{"formula": "Ru₄Pb₃Si", "sg": "R3", "xc": "DFT (r2SCAN)", "mean atomic volume [Å3/atom]": 17.7}
{"formula": "delta2-MoN", "case": "+1.5% uniaxial strain along [1-100]", "xc": "MACE-MPA-0 (machine-learned potential)", "mean atomic volume [Å3/atom]": 10.0, "lab value": "unstrained MoN (P63mc): volume 10.01 Å³/atom (diffraction)"}